crystal & symmetry & system & lab value & method & remark & maximum zone-center phonon frequency (no LO-TO splitting) [cm^-1] \\
\hline
gamma-MoC & P-6m2 & +0.5% uniaxial strain along [0001] & - & MACE-MPA-0 (machine-learned potential) & without LO-TO splitting & 504 \\
NaZn2 & No. 227 & at 2.5 GPa & - & PET-OMat-S (machine-learned potential) & without LO-TO splitting & 219 \\
NbO6Zr2 & No. 164 & - & - & GGA-PBEsol & without LO-TO splitting & 566 \\
F3In & No. 221 & -1% biaxial strain in the (110) plane & - & GGA-PBE & without LO-TO splitting & 552 \\
Ba2ScBiO6 & P4/mmm & - & - & GGA-PBE & without LO-TO splitting & 576 \\
Pd2Si2Y & No. 139 & - & - & PET-OMAD-S (machine-learned potential) & without LO-TO splitting & 443 \\
CuMgO3Zn & No. 156 & - & - & GGA-PBEsol & without LO-TO splitting & 562 \\
ordered Sn0.25Si0.25Ge0.5 & No. 115 & -3% uniaxial strain along [100], other dimensions held & - & GFN1-xTB (tight binding) & without LO-TO splitting & 365 \\
PbGeBr6 & P312 & - & - & vdW-DF-C09 & without LO-TO splitting & 220 \\
HfSe8Ti2Zr & No. 25 & - & - & MACE-MPA-0 (machine-learned potential) & without LO-TO splitting & 186 \\
AgMo2Pt & No. 25 & - & - & PET-OMAD-S (machine-learned potential) & without LO-TO splitting & 238 \\
MoNb3O6 & No. 146 & - & - & CHGNet 0.3.0 (machine-learned potential) & without LO-TO splitting & 689 \\
Cs2AgBiBr6 & Fm-3m & -2.25% uniaxial strain along [111] & unstrained Cs2AgBiBr6 (Fm-3m): highest zone-centre phonon = 175 cm⁻¹ (single crystal, Raman spectroscopy at 532 nm) & GGA-PBEsol & without LO-TO splitting & 177 \\
B2 AlRh & No. 221 & - & - & r²SCAN & without LO-TO splitting & 291 \\
NbP & No. 109 & +0.5% biaxial strain in the (100) plane & unstrained NbP (I41md): highest zone-centre phonon = 391 cm⁻¹ (single crystal, Raman at room temperature) & PET-MAD-S 1.6 (machine-learned potential) & without LO-TO splitting & 356 \\
zinc-blende GaSb & - & - & highest zone-centre phonon = 225.6 cm⁻¹ (zinc blende, Raman scattering) & PBE+D3(BJ) & without LO-TO splitting & 224 \\